Simulation summary

famatinite-type In0.75Ga0.25As (space group I-42m, #121)
functional: r2SCAN0
calculated direct gap Eg,dir: 1.333 eV
lab value: In0.75Ga0.25As (alloy, F-43m): band gap 0.57 eV (13 K, photoluminescence)

Zn4SSePo2 (space group I-42m), +3% uniaxial strain along [110]
functional: r²SCAN
calculated direct gap Eg,dir: 0.481 eV